Computed values

[r²SCAN+D3(BJ)] Ta2PtAl5 (space group No. 123): E_form = -0.32 eV per atom
[SCAN] MgGeN2 (space group No. 166) (remark: doubtful: it includes the strain energy of another functional's geometry): E_form = -0.49 eV per atom
[PET-OMAD-S (machine-learned potential)] CsCl-type RhIn (space group Pm-3m): E_form = -0.43 eV per atom
[DFT-PBEsol] Hg4TeS3 (space group No. 215): E_form = -0.14 eV per atom
[MACE-MPA-0+D3(BJ) (machine-learned potential)] CsO3Br (space group R3m): E_form = -0.96 eV per atom [experimental value: formation enthalpy = -374.5 kJ/mol (single crystal, 298 K)]
[PET-OMat-S (machine-learned potential)] TaAl (space group No. 123): E_form = -0.23 eV per atom [experimental value: TaAl (phase not stated): formation enthalpy = -19.2 kcal/mol (298 K)]
[DFT-PBEsol] Li4Zn4As3P (space group No. 215): E_form = -0.51 eV per atom
[DFT (LDA)] rock-salt ScAs: E_form = -1.47 eV per atom [experimental value: formation enthalpy = -1.39 eV/atom (298 K)]
[DFT-PBE] MgAgAs-type HfNiSn: E_form = -0.64 eV per atom
[r²SCAN+rVV10] half-Heusler LiZnAs (space group No. 216): E_form = -0.61 eV per atom
[MS2] LuOF (space group No. 166) (remark: doubtful: it includes the strain energy of another functional's geometry): E_form = -3.88 eV per atom
[PET-OMat-S (machine-learned potential)] ZrC2 (space group No. 191): E_form = 0.70 eV per atom
[PET-MAD-S 1.6 (machine-learned potential)] NbMo2Pt (space group P42/mmc): E_form = -0.23 eV per atom
[PET-MAD-S 1.6 (machine-learned potential)] Hf2VN3 (space group No. 164): E_form = -1.69 eV per atom
[DFT-r2SCAN] Ge3Si5 (space group No. 115) (remark: doubtful: it includes the strain energy of another functional's geometry): E_form = 0.02 eV per atom
[PBE+D3] chalcopyrite AgAlTe2: E_form = -0.30 eV per atom
[DFT-r2SCAN] Ta2MoN3 (space group P-6m2): E_form = -0.99 eV per atom
[DFT-r2SCAN] Au2AgIn (space group No. 156): E_form = 0.00 eV per atom
[DFT-PBE] AlIn2N2P (space group I-4m2) (remark: doubtful: it includes the strain energy of another functional's geometry): E_form = -0.24 eV per atom
[PBE+D3] AgGaTe2 (space group No. 122): E_form = -0.23 eV per atom [experimental value: formation enthalpy = -119.6 kJ/mol (298 K, EMF)]
[DFT-PBEsol] LiIr (space group P-6m2): E_form = -0.19 eV per atom
[DFT-r2SCAN] TaWMo2 (space group No. 35): E_form = -0.07 eV per atom
[r²SCAN+rVV10] ZrIr2Zn (space group Fm-3m): E_form = -0.75 eV per atom
[DFT-PBEsol] zinc-blende CdS (space group F-43m): E_form = -0.62 eV per atom [experimental value: formation enthalpy = -148 kJ/mol, or -0.765 eV per atom (give or take 0.022, at 298 K, by oxide melt solution calorimetry)]